Simulation summary

## ilmenite-type MgGeO3(10-11) (No. 148), 12.3 Å film
HSE06 results
calculated minimum direct energy gap: 4.298 eV
experiment: bulk MgGeO3 (Pbca): optical gap 5.68 eV (polycrystal, 295 K, diffuse reflectance)